With PBE+D3(BJ)+U, we obtain for Sn₂ZnO₃ [Cmm2, no. 35] (external pressure of 6 GPa) a calculated energy band gap of 0.0 eV.
With DFT (r2SCAN), we obtain for Al₄AsSb₃ [Cmmm, no. 65] (external pressure of 4 GPa) a calculated energy band gap of 0.0 eV.
Calculations on MoReS2Te2 [Imm2] (+3% biaxial strain in the (001) plane) with vdW-DF-C09 yield a calculated energy band gap of 0.0 eV.
Calculations on InGaAlP₃ [P3m1, no. 156] with hybrid DFT (HSE06) yield a calculated energy band gap of 2.0 eV.
Calculations on A15 Mo3Os [Pm-3n] with DFT (PBEsol) yield a calculated energy band gap of 0.0 eV. In experiments on Mo3Os (Pm-3n), the band gap is 0 eV (A15, a metal, no gap).
With PBE0, we obtain for SrBaTi₂O₆ [P4/mmm, no. 123] (biaxially strained by +1% in the (001) plane) a calculated energy band gap of 4.0 eV. As measured, Ba0.5Sr0.5TiO3 (alloy, Pm-3m) has an optical gap of 3.2 eV (film, spin-coated at 8000 rpm on Si, annealed at 850 C, Tauc plot from reflectance).
With GW (G0W0 from PBE), we obtain for BiSbS₂I₂ [Pmn2₁, no. 31] (+1.5% strain along the [100] axis, no transverse cell relaxation) a calculated energy band gap of 2.2 eV.
Calculations on GeSi₂N₄ [Cc, no. 9] (uniaxially strained by +0.5% along [010]) with GFN1-xTB (tight binding) yield a calculated energy band gap of 3.5 eV.
With GW (G0W0 from PBE), we obtain for TlPbI₃ [Pm-3m, no. 221] a calculated energy band gap of 1.9 eV. Experiment gives TlPbI3 (Cmcm) a band gap of 2.17 eV (single crystal, UV-vis-IR absorption spectroscopy).
Calculations on PbAsO₃ [Fm-3m, no. 225] (using the PbSbO₃ cell parameters) with DFT (PBEsol) yield a calculated energy band gap of 0.5 eV.
With GW (G0W0 from PBE), we obtain for rock-salt MgS [Fm-3m] (+1.8% shear strain between [001] and [110]) a calculated energy band gap of 4.0 eV.
With HSE06@PBE, we obtain for NaBa₄Bi₃O [I4/mcm, no. 140] a calculated energy band gap of 0.9 eV.
With rVV10, we obtain for Zr₂SeTe₃ [P3m1, no. 156] (+2.4% strain along the [1-100] axis, no transverse cell relaxation) a calculated energy band gap of 0.0 eV.
Calculations on NaCu3OS [R3m] with hybrid DFT (HSE06) yield a calculated energy band gap of 3.3 eV.
Calculations on a sheet of InGaSe3 with DFT (PBE) yield a calculated energy band gap of 0.4 eV.
With PBE0, we obtain for WMoSe₂Te₂ [P3m1, no. 156] (biaxially strained by +1.5% in the (0001) plane) a calculated energy band gap of 1.6 eV.
With HSEsol, we obtain for Al₂Ge₂O₅ [P-3m1, no. 164] a calculated energy band gap of 0.5 eV.
With PW91, we obtain for BaSnN3 [Pm-3m] (at 3 GPa) a calculated energy band gap of 0.0 eV.
With DFT (PBEsol), we obtain for Cs₂LiSbI₆ [Fm-3m, no. 225] (biaxially strained by +0.75% in the (001) plane) a calculated energy band gap of 1.6 eV.
With HSE06@PBE, we obtain for MgZnCl₄ [C2/m, no. 12] (biaxially strained by -1.6% in the (100) plane) a calculated energy band gap of 6.0 eV.
Calculations on CsAuF2 [R-3m] (on the lattice of CsAgF2) with DFT-LDA yield a calculated energy band gap of 0.2 eV.
Calculations on Ba3TaTi2O9 [P4/mmm] (+2% biaxial strain in the (001) plane, other dimensions held) with WC yield a calculated energy band gap of 0.0 eV.
Calculations on HfVO4 [P-421m] (no spin) with DFT (PBE) yield a calculated energy band gap of 0.0 eV.
Calculations on Hf₂Rh [I4/mcm, no. 140] (+2% equibiaxial strain in (100), other strain components zero) with DFT (r2SCAN) yield a calculated energy band gap of 0.0 eV. In the lab, unstrained Hf2Rh (Ti2Ni type, Fd-3m) shows a band gap of 0 eV (a metal, no gap).